DFT results

Formula  Space group  System  Theory  Computed band gap [eV]  experimental value
RbCrTe$_{2}$  R3m, rhombohedral  -  HLE16  0.00  -
MgCdZn$_{3}$S$_{5}$  R3m, rhombohedral  -2% biaxial strain in the (0001) plane  r²SCAN+D4  2.31  -
Ca$_{2}$MgN$_{2}$  C2/m, monoclinic  -0.5% biaxial strain in the (001) plane  PBEsol  0.15  -
Ta$_{2}$HfW$_{5}$  Pmm2, orthorhombic  -  LDA  0.00  -
chalcopyrite magnesium silicon phosphide  I-42d, tetragonal  at 1.5 GPa  LDA  1.15  MgSiP2 (chalcopyrite, I-42d) at ambient pressure: band gap = 2.34 eV (UV-vis-NIR transmittance)
InAl$_{4}$N$_{5}$  R-3m, rhombohedral  -  r2SCAN  3.58  Al0.8In0.2N (alloy, P63mc): band gap = 4.24 eV (film, along c, 300 K, spectroscopic ellipsometry)
2H-tungsten disulphide  -  at 1.5 GPa  DD-RSH-CAM  1.42  WS2 (P63/mmc) at ambient pressure: band gap = 1.4 eV (indirect, bulk)
Ti$_{2}$Pt$_{2}$GeSi  R3m, rhombohedral  -  PBEsol  0.89  -
Ra2SrCaBr8  C2/m  -  HSE06  5.09  -
Cd$_{3}$Hg$_{2}$STe$_{4}$  R3m, rhombohedral  -  PBEsol+U  0.00  -
chalcopyrite silver aluminium selenide  -  -1% uniaxial strain along [100]  PBEsol+D3(BJ)  1.11  unstrained AgAlSe2 (I-42d): band gap = 2.55 eV
SrSnSSe  Pmm2, orthorhombic  -  HSE06  0.54  -
CoPdAs  F-43m, cubic  on the lattice of RuPdAs  HSE06  0.00  -
GeSi$_{3}$  P-4m2, tetragonal  +2.4% uniaxial strain along [100], other dimensions held  TASK  0.80  -
Cd$_{3}$SnSe$_{4}$  Pm-3m, cubic  -  HSE06  0.00  -
AgScS$_{2}$  P3m1, trigonal  on the lattice of AgAlS2  DD-RSH-CAM  2.02  -
BaSbBi  Cmmm, orthorhombic  at 4.5 GPa  WC  0.00  -
Ga$_{2}$AsPSe$_{6}$Te$_{2}$  P1, triclinic  -  r²SCANh+SOC  1.14  -
Zr$_{2}$TiHfO$_{8}$  C222, orthorhombic  -  TPSS  3.12  -
Zr$_{2}$Au$_{2}$GaAl  P-6m2, hexagonal  -  HSE06  0.00  -
Rh$_{3}$Cu$_{6}$InSn$_{2}$  C2/m, monoclinic  -  vdW-DF-cx  0.00  -
Rb$_{2}$InBiBr$_{6}$  R3, rhombohedral  -  evGW0@r²SCAN  3.25  -
Ga$_{4}$PAs$_{2}$Sb  R3m, rhombohedral  -  r²SCAN+SOC  0.00  -
Ni₂RuFeY₄  #139  -  PBEsol  0.00  -